Q: What does DFT-r2SCAN give for low-temperature Ni3Sn2?
A: The volume is 14.8 Å³/atom.

Task: estimate the r²SCAN+rVV10 result for orthorhombic Cd3ZnS4 (cadmium zinc sulfide) (Pmn21).
Answer: volume 23.5 Å³/atom

Q: What does DFT-r2SCAN give for monoclinic KPt2Ge2 (potassium platinum germanide) (C2/c)?
A: The volume is 22.8 Å³/atom.

Task: estimate the DFT-r2SCAN result for hexagonal ZrN (zirconium nitride) (P63/mmc).
Answer: volume 12.1 Å³/atom
In experiments on ZrN (Fm-3m), the volume is 11.99 Å³/atom (diffraction).